DFT results

compound; space group; case; lab value; method; remark; result
YAuCd; P4/mmm; -; -; LAK; doubtful: it includes the strain energy of another functional's geometry; enthalpy of formation -0.51 eV per atom
PuRh3B2; P6/mmm; -; -; DFT-PBEsol; -; average volume per atom 12.9 A^3/atom
V2CoNiSi2; P-3m1; 2 + 2 superlattice; -; DFT (r2SCAN); -; calculated electronic band gap 0.00 eV
Co2AsTe2; -; 2D slab, 2L, θ = 180°, Te atop Co; -; HSE06+D3(BJ); doubtful; workfunction 5.02 eV
Y2Co3RuGe4; P-4m2; -; -; DFT-PBEsol; -; net spin moment 0.06 μB per atom
NiAs-type IrSn; P63/mmc; -; volume = 19.05 Å³/atom (diffraction); DFT-PBEsol; -; average volume per atom 19.1 A^3/atom
Ti2W2Co2CuAg; Pm; superlattice period 2 + 2; -; hybrid DFT (HSE06); doubtful: it includes the strain energy of another functional's geometry; enthalpy of formation 0.34 eV per atom
CaMg2Se3; P-3m1; -; -; RPA@r²SCAN; -; enthalpy of formation -1.76 eV per atom
Mn2CoGa; F-43m; -; a = 5.869 Å (295 K, powder X-ray diffraction); DFT (r2SCAN); doubtful: the run may have ended in a false, metastable or unconverged electronic or spin state; "lattice parameter along the a axis 5.896 angstrom; crystal density 7.730 g/cm³; average nearest-neighbor distance 2.553 angstrom; average distance from Mn to its 8 nearest neighbors 2.553 angstrom"
VZnAlGa; I-4m2; superlattice period 1 + 1; -; PET-OMAD-S (machine-learned potential); -; B0 126 GPa
Nb3Ti2Mo2; R-3m; -; -; DFT (LDA); -; DOS near EF (about ±0.4 eV) 1.184 states/eV per atom
Co4Mn2GaSi; P4/mmm; superlattice period 1 + 1; -; DFT (LDA); doubtful: it includes the strain energy of another functional's geometry; enthalpy of formation -0.31 eV per atom
Rb2K2AgAuP2; C2; 1 + 1 superlattice; -; hybrid DFT (HSE06); -; conduction-band effective mass 0.37 m_e
ordered Mo0.5W0.5O3; P3; superlattice period 2 + 2; -; DFT (LDA); doubtful: it includes the strain energy of another functional's geometry; enthalpy of formation -2.36 eV per atom
ordered Al0.5Ga0.5Te; P4/nmm; superlattice period 2 + 2; -; DFT (LDA); doubtful: it includes the strain energy of another functional's geometry; enthalpy of formation -0.26 eV per atom
rock-salt tantalum carbide; -; -; volume = 11.04 Å³/atom (diffraction); DFT (r2SCAN); -; average volume per atom 11.1 A^3/atom
TaRuCoAl; F-43m; -; -; DFT-PBEsol; -; net spin moment 0.24 μB per atom
germanium phosphide (GeP); -; 2D slab, 2L, parallel, top-layer P over bottom-layer Ge; -; HLE17; -; calculated min. direct gap 1.842 eV
ZrCr2Se; Cmcm; -; -; DFT (r2SCAN); "not the ground state; doubtful"; average volume per atom 15.7 A^3/atom
RbKCu2C4; Pmmm; 2 + 2 superlattice; -; hybrid DFT (HSE06); -; average distance from Rb to its 8 nearest neighbors 3.328 angstrom
KCuC2; P42/mmc; -; -; DFT (LDA); doubtful: it relaxed to a cell whose proportions differ from the given one's by over 8%; "hole eff. mass (directional harmonic avg.) 0.887 m_e; median of the energy distribution of optical transitions 3.768 eV"
MnFeAl4; P4/mmm; -; -; r²SCAN+SOC; -; net spin moment 0.53 μB per atom
CuAu-ordered copper indium sulfide; -; -; CuInS2 (I-42d): formation enthalpy = -222 kJ/mol (give or take 0.034, from 902 to 1,110 K, by Knudsen-cell mass spectrometry); DFT (LDA); -; enthalpy of formation -0.63 eV per atom
FeCo2Zn; Fm-3m; -; -; HISS; -; "DOS near EF (about ±0.4 eV) 0.403 states/eV per atom; spin polarization ratio near the Fermi energy -48.60 %; largest single-site spin moment (m_max) 3.224 μB"
CoPtNi; P-6m2; -; -; PBEsol+SOC; -; "DOS near EF (about ±0.4 eV) 1.299 states/eV per atom; largest single-site spin moment (m_max) 1.861 μB; max. abs. orbital moment on a single atom 0.154 μB"
hafnium ditelluride (HfTe2); P63mc; -; -; SOGGA; -; enthalpy of formation -0.79 eV per atom
HfTaTeSSe2; Pm; superlattice period 2 + 2; -; hybrid DFT (HSE06); doubtful: it includes the strain energy of another functional's geometry; enthalpy of formation -1.08 eV per atom
PuGaSn; P6/mmm; 1 + 1 superlattice; -; PBEsol+SOC; -; net spin moment 1.72 μB per atom
HfZrCSe; P-6m2; -; -; hybrid DFT (HSE06); -; calculated electronic band gap 0.00 eV
TaMoVCrC2; Pm; 1 + 1 superlattice; -; PET-OMat-S (machine-learned potential); -; B0 256 GPa
MgZnC; P4/mmm; superlattice period 2 + 2; -; hybrid DFT (HSE06); -; "absorption edge at α = 10 μm⁻¹ 2.868 eV; reflectivity at 589 nm 26.77 %; index of refraction n for 589 nm light 3.131; k at 589 nm 0.194; index of refraction n for 193 nm light 2.747; k at 193 nm 2.064"
SnPtSSe3; Cm; -; -; rev-vdW-DF2; -; hole eff. mass (directional harmonic avg.) 0.271 m_e